DFT (r2SCAN) run on Na₃Cr(PO₄)₂ (C2/m, no. 12) finished: cell volume per atom = 11.1 Å³ per atom
rev-vdW-DF2 run on LiGe₂ICl₄ (C2, no. 5) finished: cell volume per atom = 26.2 Å³ per atom
r²SCAN+rVV10 run on NaLaS2 (R-3m) finished: cell volume per atom = 25.6 Å³ per atom
DFT (r2SCAN) run on ZrAsTe (Immm) finished: cell volume per atom = 23.0 Å³ per atom
DFT (r2SCAN) run on HfTaCo₄ (P4/mmm, no. 123) finished: cell volume per atom = 13.8 Å³ per atom
optB86b-vdW run on Pt₂Te₃ (P2₁/m, no. 11) finished: cell volume per atom = 24.9 Å³ per atom [measured: Pt2Te3 (R-3m): volume 23.54 Å³/atom (diffraction)]
r²SCAN+rVV10 run on Th₃U₂Pd₂Pt₁₃ (P4/mmm, no. 123) finished: cell volume per atom = 18.1 Å³ per atom
r²SCAN+rVV10 run on Na₆MgSe₄ (P6₃mc, no. 186) finished: cell volume per atom = 24.7 Å³ per atom
DFT (r2SCAN) run on LiNbO3-type LiUO₃ finished: cell volume per atom = 12.8 Å³ per atom
r²SCAN+rVV10 run on AcPtBi (F4̄3m, no. 216) finished: cell volume per atom = 29.7 Å³ per atom
HSEsol run on NaLiAl₂Se₄ (Amm2, no. 38) finished: cell volume per atom = 23.2 Å³ per atom
DFT (r2SCAN) run on MoCo₃ (R3̄m, no. 166) finished: cell volume per atom = 11.5 Å³ per atom [measured: MoCo3 (P63/mmc): volume 11.69 Å³/atom (diffraction)]
DFT (r2SCAN) run on LaSbOSe₂ (P2₁/c, no. 14) finished: cell volume per atom = 25.5 Å³ per atom
r²SCAN+rVV10 run on AsTeCl (P6₃mc, no. 186) finished: cell volume per atom = 26.8 Å³ per atom
DFT (r2SCAN) run on Gd2OSe2 (Pnma) finished: cell volume per atom = 22.7 Å³ per atom [measured: volume 22.22 Å³/atom (153 K, diffraction)]
r²SCAN+rVV10 run on LuSc2O3Cl3 (Pmmn) finished: cell volume per atom = 19.1 Å³ per atom